Simulation summary

Calculations on Ti₂AgAl (I4/mmm, tetragonal) with linear response in PBEsol yield an electron-phonon coupling λ of 0.57.
With linear response in PBEsol, we obtain for Heusler Ru₂TiAl an electron-phonon coupling λ of 0.49.
Experiment gives LaRh3B2 (P6/mmm) an electron–phonon coupling constant of 0.43 (hexagonal kagome-layered structure, by McMillan's formula, heat capacity with McMillan formula). Calculations on LaRh₃B₂ (P6/mmm, hexagonal) with linear response in PBEsol yield an electron-phonon coupling λ of 0.74.
Calculations on lanthanum disilicide (LaSi₂) (P6/mmm, hexagonal) with linear response in PBEsol yield an electron-phonon coupling λ of 0.94.
Calculations on Ti6PtGe (Pm-3) with linear response in PBEsol yield an electron-phonon coupling λ of 0.58.
In the lab, SnAs (Fm-3m) shows an electron–phonon coupling constant of 0.62 (by McMillan's formula, from transport and heat capacity measurements). Calculations on rock-salt SnAs (Fm-3m) with linear response in PBEsol yield an electron-phonon coupling λ of 0.47.
With linear response in PBEsol, we obtain for LiBaSrPt₃ (R3m, rhombohedral) an electron-phonon coupling λ of 0.43.